DFT results

DFT (r2SCAN) predicts that ordered Co2Hf0.5Zr0.5Si2 (P4/mmm, No. 123) has a N(E) within ~0.2 eV of E_F of 0.447 states/eV per atom.

DFT (LDA) gives Co5SbO12 (C2/m, No. 12) a magnetic moment per atom of 0.16 μ_B/atom.

r2SCAN+rVV10 predicts that MnFe2NiGe2 (P3m1, No. 156) has a magnetic moment per atom of 1.25 μ_B/atom.

DFT-PBE gives HfTi3O8 (C2/m) (-1.5% uniaxial strain along [001]) a calculated E_g^dir of 1.935 eV.

PET-OMAD-S (machine-learned potential) gives TiSi (Cmmm, No. 65) (under biaxial strain of +3% in the (001) plane) a frequency of the lowest Γ-point optical mode (negative values denote imaginary frequencies) of 182.1 cm⁻¹.

DFT-PBE gives an atomically thin sheet of ScInSe2Te (remark: doubtful) an E_vac − E_VBM of 5.20 eV.

DFT-PBE gives Yb2SO (P4/mmm, No. 123) (under biaxial strain of -2% in the (001) plane) (remark: doubtful) a lattice parameter a of 3.631 Å, an average nearest-neighbor distance ⟨d_NN⟩ of 2.568 Å and a distance from oxygen to the closest atom in its first coordination shell of 2.568 Å.

DFT-PBE predicts that Li2BiSbO6 (P4/m) (at 12 GPa) has a mean atomic volume of 11.5 Å3/atom.

revTPSS gives FeNi (Pm-3m, No. 221) a calculated E_g of 0.00 eV.

DFT-PBE gives Ti2NbMoN4 (P3m1, No. 156) (uniaxially strained by -0.5% along [1-100]) a N(E) within ~0.2 eV of E_F of 0.642 states/eV per atom, an energy relative to the unstrained structure of 0.306 meV atom⁻¹ and a uniaxial stress σ (positive in tension) of -1.853 GPa.

DFT-PBEsol predicts that ScOCl (P4/nmm, No. 129) has a static dielectric constant ε_0 of 43.8.

DFT-PBE predicts that Au5Ag2 (R-3m, No. 166) (under biaxial strain of +1.5% in the (0001) plane) has a lattice strain perpendicular to the (0001) planes of -1.621 %.

DFT-PBEsol predicts that Be4La2YScO10 (P1) (-2% uniaxial strain along [001]) has an energy relative to the unstrained structure of 2.138 meV atom⁻¹ and a uniaxial stress σ (positive in tension) of -3.132 GPa.

hybrid DFT (HSE06) predicts that zinc-blende SiGe (F-43m) has a calculated E_g of 1.16 eV. In experiments on Si0.5Ge0.5 (alloy, amorphous), the optical gap is 1.43 eV (film, hydrogenated a-Si,Ge:H, about 50 at.% Ge, magnetron sputtered, Tauc plot).

DFT-PBEsol predicts that zincblende ZnTe has a mean atomic volume of 28.8 Å3/atom. In experiments on it, the volume is 28.22 Å³/atom (diffraction).

vdW-DF gives cubic vacancy-ordered double perovskite Rb2TeI6 (constrained to the Cs2TeI6 lattice) a calculated E_g of 1.29 eV. As measured, unstrained Rb2TeI6 (P4/mnc) has an optical gap of 1.43 eV (optical).

CHGNet 0.3.0 (machine-learned potential) predicts that Cu2ZnSnS4 (I-4, No. 82) (under biaxial strain of +1% in the (001) plane) has a mean atomic volume of 20.4 Å3/atom. Experimentally, unstrained Cu2ZnSnS4 (I-4) has a volume of 20.02 Å³/atom (293 K, diffraction).

DFT-PBEsol predicts that CaTiO3 (R3m, No. 160) has a frequency of the lowest Γ-point optical mode (negative values denote imaginary frequencies) of 18.27 cm⁻¹, a mean clamped-ion dielectric constant of 5.802, a long-wavelength index of refraction (isotropic average) of 2.409 and a birefringence Δn (n_e − n_o) of -0.080. Measurements on CaTiO3 (Pnma) find an electronic permittivity of 6 (300 K). Measurements on CaTiO3 (perovskite, orthorhombic, Pnma) find a refractive index of 2.38 (at 589 nm) and a size of the birefringence of 0.002 (single crystal, at 589 nm).

AM05 predicts that Fe7Pt8Co (Cmmm) has a calculated E_g of 0.00 eV.

PET-MAD-S 1.6 (machine-learned potential) gives Ba2SnTiO6 (Amm2) (+0.5% biaxial strain in the (001) plane) a mean atomic volume of 13.7 Å3/atom.

rVV10 gives GeHfN2 (R-3m, No. 166) a frequency of the lowest Γ-point optical mode (negative values denote imaginary frequencies) of -150.9 cm⁻¹.

SevenNet-0 (machine-learned potential) predicts that YSc2In2N5 (Cm) has a frequency of the lowest Γ-point optical mode (negative values denote imaginary frequencies) of 115.6 cm⁻¹.

DFT-PBEsol predicts that TiW3N2 (Imm2, No. 44) has a mean atomic volume of 11.8 Å3/atom.

hybrid DFT (HSE06) predicts that cubic BaSnO3 has a calculated E_g of 2.48 eV. Experimentally, it has a band gap of 2.95 eV (cubic perovskite, single crystal, optical transmission).

DFT-PBEsol predicts that an atomically thin sheet of NdLaBr4 (under an in-plane biaxial strain of +6%) has an average nearest-neighbor distance ⟨d_NN⟩ of 3.195 Å, a geometric thickness (center to center of the outermost atoms) of 3.319 Å, a distance from bromine to the closest atom in its first coordination shell of 3.191 Å and a longest Br bond length in the first coordination shell of 3.933 Å.

DFT-PBEsol predicts that a sheet of TiSn2S6 (+0.75% biaxial strain in its plane) has an electron affinity (EA) of 5.87 eV.

DFT-PBEsol predicts that InGaO3 (R3c, No. 161) (sheared by +1.8% between the [1-100] and [11-20] axes) has an average nearest-neighbor distance ⟨d_NN⟩ of 1.977 Å, a distance from gallium to the closest atom in its first coordination shell of 1.937 Å and a longest Ga bond length in the first coordination shell of 2.122 Å.

DFT (LDA) gives InAl2As3 (P3m1, No. 156) a B_0 of 69 GPa.

DFT-PBE predicts that rocksalt YN (Fm-3m, No. 225) (uniaxially strained by -1.6% along [110]) (remark: without LO-TO splitting) has a highest optical phonon frequency at Γ of 200 cm⁻¹.

vdW-DF-cx predicts that KCaCO3F (P-6m2) (-2% biaxial strain in the (0001) plane) has a calculated E_g^dir of 4.610 eV.

DFT-PBEsol gives Ba2FeNbO6 (P4/mmm) (P4/mmm order with 33% unlike pairs) (remark: not the ground state) a mean atomic volume of 13.1 Å3/atom.

DFT (LDA) predicts that hexagonal close-packed Tm (under biaxial strain of -3% in the (0001) plane) has a lattice strain perpendicular to the (0001) planes of 0.508 %.